Simulation summary

At the LDA level, Pb4SiGe3 (space group R3m) (remark: without LO-TO splitting) shows a highest-frequency Γ mode without LO–TO splitting of 384 cm-1. At the PBEsol level, CdBe2S2Se (space group No. 44) (+0.8% [100] uniaxial strain) (remark: without LO-TO splitting) shows a highest-frequency Γ mode without LO–TO splitting of 560 cm-1. At the DD-RSH-CAM level, KZn2BSe3Cl2 (space group No. 155) shows a calculated minimum vertical band gap of 4.457 eV. According to HSE06, YCo3B2 (space group No. 191) (under 15 GPa pressure) has a calculated bandgap energy of 0.0 eV. Experimentally, YCo3B2 (P6/mmm) at ambient pressure has a band gap of 0 eV (a metal, no gap). According to evGW0@r2SCAN, RbTlPdF3Br (space group Pm) (-2% biaxial strain in the (001) plane) has a calculated minimum vertical band gap of 4.544 eV. According to r2SCAN, B20 RuGe (+2% [111] uniaxial strain) has a unit-cell edge length a of 4.875 Å, a mass per unit volume of 9.963 g/cm^3, a mean nearest-neighbor separation of 2.454 Å, a shortest Ru–neighbor distance in the first coordination shell of 2.448 Å, a longest Ru–X distance (X = first-shell neighbor) of 3.025 Å and an average lateral strain of -0.451 %. Measurements on unstrained RuGe (FeSi type, P213) find a = 4.846 Å (x-ray diffraction). According to TPSS, In2B2P3As (space group No. 115) (remark: doubtful: it includes the strain energy of another functional's geometry) has an E_f of 0.1 eV atom⁻¹. According to r2SCAN, LaWF6 (space group No. 225) (constrained to the ScWF6 lattice) (remark: without LO-TO splitting) has a highest-frequency Γ mode without LO–TO splitting of 826 cm-1. According to HSE06+BSE, Mg3ZnGe2O8 (space group R-3m) (on the lattice of Mg3ZnSi2O8) has a n(589 nm) with excitonic effects of 1.826. According to PBEsol, SiGe (space group No. 4) (-1% [100] uniaxial strain) has a total (electronic + ionic) dielectric constant of 29. According to PBEsol+DMFT, VB (space group No. 62) has a maximum dynamically screened moment of a d shell in the paramagnetic state of 0.030 μ_B, a maximum short-time (τ = 0) d-shell moment of 1.764 μ_B and a quasiparticle mass renormalization of 1.177. According to HSE12s, BaLaRh2Ge2 (space group P4mm) (remark: doubtful: it relaxed to a cell whose proportions differ from the given one's by over 8%) has an average volume per atom of 26 Å^3/atom. According to r2SCAN, Co2NbSi3 (space group No. 115) has an E_f of -0.4 eV atom⁻¹. At the HSE06 level, Sn4S7Te (space group No. 160) shows an elastic Debye temperature θ_D of 272.2 K. According to LDA, Ga2Al2N3P (space group No. 156) (under 5 GPa pressure) has a near-Fermi-level density of states (DOS, window half-width ≈ 0.2 eV) of 0.086 states/eV per atom. According to r2SCAN, CuAg2Al (space group No. 139) (constrained to the CuAg2In lattice) has a near-Fermi-level density of states (DOS, window half-width ≈ 0.2 eV) of 0.314 states/eV per atom and a Fermi-surface average of v_F of 11.20 10⁵ m/s. At the r2SCAN level, Fe2RuGa3 (space group No. 123) (remark: doubtful: it relaxed to a cell whose proportions differ from the given one's by over 8%) shows a net spin moment of 0.7 μB per atom. According to r2SCAN+D3(BJ), SnS2 (space group No. 137) has a lowest optical-branch frequency at the BZ center (negative for an imaginary mode) of 42.10 cm-1, an average lattice thermal conductivity at room temperature of 9.999 W/(m K), a basal-plane (⊥ c) lattice thermal conductivity at room temperature of 14.59 W/(m K), a c-axis lattice thermal conductivity at room temperature of 0.826 W/(m K) and an isotopically pure lattice thermal conductivity κ_pure at room temperature, averaged over x, y and z of 10.30 W/(m K). When SnS2 (P-3m1) is measured, the thermal conductivity is 3.45 W/(m K) (nanostructure, 16 nm, in the basal plane, 295 K, microfabricated thermoelectric measurement platform). According to HSE06, Sc3ZrO (space group No. 221) (constrained to the Y3ZrO lattice) has a near-Fermi-level density of states (DOS, window half-width ≈ 0.2 eV) of 1.164 states/eV per atom. At the SevenNet-l3i5 (machine-learned potential) level, TaW2Nb (space group No. 12) shows a Voigt–Reuss–Hill shear modulus of 55.58 GPa, an isotropic Young's modulus in the Voigt–Reuss–Hill (VRH) scheme of 155.2 GPa, a VRH Poisson's ratio of 0.396, a longitudinal sound velocity v_l (polycrystalline) of 4.546 km s⁻¹, a v_t (polycrystal) of 1.889 km s⁻¹ and an elastic Debye temperature θ_D of 247.0 K. At the PET-OMAD-S (machine-learned potential) level, WV2B6 (space group No. 191) shows a lowest optical-branch frequency at the BZ center (negative for an imaginary mode) of 161.0 cm-1. At the PBEsol level, Cs2RbTlPd2S4 (space group No. 8) (remark: doubtful) shows a total (electronic + ionic) dielectric constant of 15. According to optB88-vdW, Ge4I3Br5 (space group No. 8) (remark: doubtful: it includes the strain energy of another functional's geometry) has a mixing energy relative to GeI2 and GeBr2 in the P-3m1 structure of 6.748 meV/atom. At the SOGGA level, CdPb3Sn2S6 (space group No. 6) (under 6 GPa pressure) shows a calculated bandgap energy of 0.0 eV. At the r2SCAN level, cubic Laves phase LaNi2 shows a lowest optical-branch frequency at the BZ center (negative for an imaginary mode) of 99.52 cm-1. At the vdW-DF3-opt1 level, SnSe2 (space group No. 166) (under 3 GPa pressure) (remark: without LO-TO splitting) shows a highest-frequency Γ mode without LO–TO splitting of 242 cm-1. At the PBEsol level, ZrVAs2 (space group P63mc) (on the lattice of ZrTiAs2) shows a near-Fermi-level density of states (DOS, window half-width ≈ 0.2 eV) of 0.919 states/eV per atom, a spin polarization P close to the Fermi level of 60.57 % and a maximum site-projected spin moment of 1.160 μ_B. According to HSE12s+SOC, Cs2Al2P2S (space group No. 12) (+1% (001) biaxial strain) has a lowest optical-branch frequency at the BZ center (negative for an imaginary mode) of 49.96 cm-1. At the PBEsol level, In4NPAs2 (space group P3m1) (-1.5% biaxial strain in the (10-10) plane) (remark: without LO-TO splitting) shows a highest-frequency Γ mode without LO–TO splitting of 497 cm-1. At the PBEsol+U level, LiCuGa2O4 (space group No. 187) shows a harmonic mean of the directional hole effective masses of 3.028 m_0. At the LDA level, NbTa2Mo (space group No. 216) (constrained to the NbW2Mo lattice) (remark: doubtful) shows a Fermi-surface average of v_F of 6.505 10⁵ m/s. At the PBEsol level, SrLaFe (space group No. 63) shows a near-Fermi-level density of states (DOS, window half-width ≈ 0.2 eV) of 1.181 states/eV per atom, a spin polarization P close to the Fermi level of -24.88 %, a Voigt–Reuss–Hill shear modulus of 11.28 GPa, an isotropic Young's modulus in the Voigt–Reuss–Hill (VRH) scheme of 28.72 GPa, a maximum site-projected spin moment of 1.125 μ_B and a VRH Poisson's ratio of 0.273.